Calculated properties

According to SevenNet-l3i5 (machine-learned potential), tetragonal Mo-Nb compound MoNb9 (P4/mmm) has a ΔH_f of -0.02 eV/atom.
At the MACE-MPA-0 (machine-learned potential) level, NiAg6 (I4/mmm) (remark: doubtful: the cells may differ in a second way, such as a distortion that only some of them made, so their differences needn't come from the stated change) shows a ΔH_f of 0.09 eV/atom.
At the HSE06 level, trigonal Co-Sn compound Co2Sn3 (P-3m1) (remark: doubtful: it includes the strain energy of another functional's geometry) shows a ΔH_f of 0.24 eV/atom.
According to MS-PBEl, cubic HfSi (hafnium silicide) (F-43m) has a ΔH_f of 0.61 eV/atom. Experiment gives HfSi (Pnma) a formation enthalpy of -34 kcal/mol (298 K, listed as formation energy).
At the PBEsol level, tetragonal W-Pd compound WPd8 (I4/mmm) shows a ΔH_f of -0.14 eV/atom.
At the WC level, cubic Cr-Cd compound CrCd3 (Pm-3m) (remark: not the ground state) shows a ΔH_f of 0.21 eV/atom.
According to r²SCAN+rVV10, orthorhombic Ti-Ni compound TiNi3 (Pmmn) (remark: doubtful: it includes the strain energy of another functional's geometry) has a ΔH_f of -0.41 eV/atom. When TiNi3 (P63/mmc) is measured, the formation enthalpy is -175 kJ/mol (solution calorimetry in liquid Al).
At the r²SCAN+D4+SOC level, K3Rb3H4Cl2 (C2) shows a ΔH_f of -0.93 eV/atom.
At the AM05 level, MnMoP2 (P63/mmc) shows a ΔH_f of -0.69 eV/atom.
At the HSE06 level, tetragonal Ta-Ru-Zn compound Ta8Ru3Zn (P4/mmm) shows a ΔH_f of -0.29 eV/atom.
At the PBEsol level, trigonal Cd3STe3Zn (P3m1) shows a ΔH_f of -0.37 eV/atom.
According to SevenNet-l3i5 (machine-learned potential), hexagonal Sc3SnC2 (scandium tin carbide) (P6_3/mmc) has a ΔH_f of -0.58 eV/atom.
According to SevenNet-l3i5 (machine-learned potential), orthorhombic ordered Hf0.5Ti1.5N (Imma) has a ΔH_f of -1.32 eV/atom.
At the LDA level, Mg2Cu3Si-type Co3GeMn2 (remark: doubtful: it includes the strain energy of another functional's geometry) shows a ΔH_f of 0.18 eV/atom.
At the HSE06+D3(BJ) level, monoclinic C7H5BrSe2 (P2_1) (remark: doubtful: it includes the strain energy of another functional's geometry) shows a ΔH_f of 0.18 eV/atom.
According to r2SCAN, Ti2CSb (P63/mmc) has a ΔH_f of -0.81 eV/atom.
At the BEEF-vdW level, YFeO3 (R-3c) (remark: doubtful: it includes the strain energy of another functional's geometry) shows a ΔH_f of -2.38 eV/atom.
According to r2SCAN, trigonal CsInMo2O8 (cesium indium molybdenum oxide) (P-3m1) has a ΔH_f of -2.19 eV/atom.
At the MACE-MPA-0 (machine-learned potential) level, trigonal Sn5S7 (tin sulfide) (P-3m1) (remark: doubtful: it includes the strain energy of another functional's geometry) shows a ΔH_f of -0.33 eV/atom.
According to AM05, trigonal AlIn5P3Sb3 (P3m1) has a ΔH_f of -0.11 eV/atom.
At the PBEsol level, ZnCuHf2O6 (R3) shows a ΔH_f of -2.45 eV/atom.
According to BEEF-vdW, monoclinic RuPt4Ni3Si4 (ruthenium platinum nickel silicide) (Pm) (remark: doubtful: it includes the strain energy of another functional's geometry) has a ΔH_f of -0.58 eV/atom.
At the HSE06 level, orthorhombic Ag12AuSb3 (silver gold antimonide) (Fmm2) shows a ΔH_f of -0.03 eV/atom.
At the PBEsol level, triclinic Sc-Fe-Ru compound Sc10FeRu (P-1) shows a ΔH_f of -0.13 eV/atom.